First-principles data

Crystal, Symmetry, Case, lab value, Theory, Remark, Result
InF (indium monofluoride), -, two-dimensional (2D) nanosheet, -, rVV10, -, ionisation energy 5.0 eV
V2Cu5Pd, P-4m2, -, -, SevenNet-l3i5 (machine-learned potential), -, C44 63.63 GPa; Poisson's ratio from the Hill-averaged bulk and shear moduli 0.379; polycrystalline longitudinal sound velocity 4.782 km/s; transverse elastic wave velocity in the polycrystal 2.108 km/s; θD^el 302.1 K
BaCuNiF6, C2, -, -, MGGAC, -, maximum atom-resolved spin moment 1.792 μ_B
WSnSeS3, -, two-dimensional (2D) nanosheet, -, HSE06, -, density of states N(E) averaged over approximately EF ± 0.2 eV 0.163 states/eV per atom
Zr4PdNi, I422, -, -, r2SCAN, -, mass density 7.621 g/cm^3; mean nearest-neighbour distance 2.758 Å; a-axis length 6.599 Å; unit-cell edge length c 5.303 Å; average Pd-site bond length (10 nearest neighbors) 2.779 Å
Cu2ZnGeS3Te, P1, at 6 GPa, -, HSE06, -, calculated bandgap energy 1.2 eV
Sc4FeZn, P4/mmm, in the Ti4FeZn lattice, -, HSE06, -, density of states N(E) averaged over approximately EF ± 0.2 eV 0.320 states/eV per atom
La2InO2, I4/mmm, "+1.6% biaxial strain in the (001) plane, other dimensions held", -, HSE06, -, calculated bandgap energy 0.0 eV
Cu5Ge, R32, -0.75% uniaxial strain along [11-20], -, HSE06, -, mean atomic volume 12 Å³ per atom
FeCo3Zn4, P4/mmm, "+3% biaxial strain in the (001) plane, other dimensions held", -, r2SCAN, -, density of states N(E) averaged over approximately EF ± 0.2 eV 0.436 states/eV per atom; spin polarisation near the Fermi level -19.14 %; maximum atom-resolved spin moment 2.845 μ_B; mean in-plane stress σ∥ (positive = tensile) 8.103 GPa
La2CrCu3P4, P-4m2, -, -, MACE-MPA-0 (machine-learned potential), -, arithmetic mean of the Voigt and Reuss shear moduli 33.71 GPa; Hill-averaged Young's modulus 88.50 GPa; C11 109.7 GPa; C12 54.74 GPa; C13 63.51 GPa; C33 129.8 GPa
Ir2Si, Fm-3m, -, -, r2SCAN-L, -, mean atomic volume 15 Å³ per atom
Au4Ag4Ge, I4/mmm, -, -, OFR2, -, density of states N(E) averaged over approximately EF ± 0.2 eV 0.298 states/eV per atom
Ti5B6, Cmmm, -, -, mBEEF, -, density of states N(E) averaged over approximately EF ± 0.4 eV 0.440 states/eV per atom
Ag2ZnGeSe3Te, Cm, -, -, HSE06, -, calculated minimum direct energy gap 0.551 eV
Bi4Sb2S9, Cm, -, -, r2SCAN+D3(BJ), -, E_form -0.4 eV/atom
FePdAl2, P4/mmm, -, -, PBEsol, -, θD^el 539.1 K
monoclinic aluminium niobate, C2/m, +0.75% uniaxial deformation along [010], "AlNbO4 (C2/m): a = 12.156, b = 3.735, c = 6.489 Å (X-ray powder diffraction, on the paper's own axes)", HSE06, -, a-axis length 12.07 Å; lattice parameter b 3.789 Å; unit-cell edge length c 6.446 Å; mass density 4.345 g/cm^3; mean nearest-neighbour distance 1.855 Å; shortest Nb–X distance (X in the first shell) 1.779 Å
TiMoIr4Ag2, P-4m2, -, -, r2SCAN, -, density of states N(E) averaged over approximately EF ± 0.2 eV 0.610 states/eV per atom
Nb12As3P, Fm-3, on the lattice of V12As3P, -, r2SCAN, "doubtful: the average over energy may be far from the value at the Fermi level itself, and can even change the other way", density of states N(E) averaged over approximately EF ± 0.4 eV 0.494 states/eV per atom
H4MnO2Cl2, C2/m, +1.5% uniaxial deformation along [001], -, mBJ, not the ground state, maximum atom-resolved spin moment 4.536 μ_B
brownmillerite Sr2In2O5, -, -, volume 15.46 Å³/atom (diffraction), PBEsol, -, mean atomic volume 15 Å³ per atom
coronene (C24H12), -, at 1 GPa, C24H12 (P21/c) at ambient pressure: volume 9.85 Å³/atom (diffraction), rVV10, -, mean atomic volume 9 Å³ per atom
B2 NiMn, Pm-3m, -, "NiMn (L1_0, P4/mmm): band gap 0 eV (a metal, no gap)", LDA, -, calculated bandgap energy 0.0 eV
LaMn2Si2C, P4/mmm, "AFM, alternating (100) planes", -, TM, doubtful: it includes the strain energy of another functional's geometry, energy difference ΔE with respect to the ferromagnetically initialised state 19.72 meV per Mn atom
RbCrS2O8, P-3, -, -, PBEsol+DMFT, -, largest persistent d-electron local moment in the paramagnet 2.945 μ_B; instantaneous d-shell moment (maximum over sites) 3.076 μ_B
Ta5V3N6, C2/m, -, -, PBEsol, -, calculated bandgap energy 0.0 eV
C5H10N2O7P2, P-1, at 6 GPa, -, rVV10, -, reciprocal of the direction-averaged inverse hole effective mass 2.852 m₀
K2AlH5, P4/mmm, -, -, r2SCAN, -, electron band mass 0.50 m₀
Sc2FeIn, P4/mmm, -, -, AM05, -, density of states N(E) averaged over approximately EF ± 0.2 eV 0.408 states/eV per atom; mean magnitude of the group velocity on the Fermi surface 4.325 10⁵ m/s
BiOF, R-3m, -, "BiOF (P4/nmm): band gap 3.93 eV (powder, diffuse reflectance)", HSE06, -, calculated bandgap energy 4.2 eV
Sc2NbB6, P6/mmm, -, -, PBEsol, -, density of states N(E) averaged over approximately EF ± 0.2 eV 0.181 states/eV per atom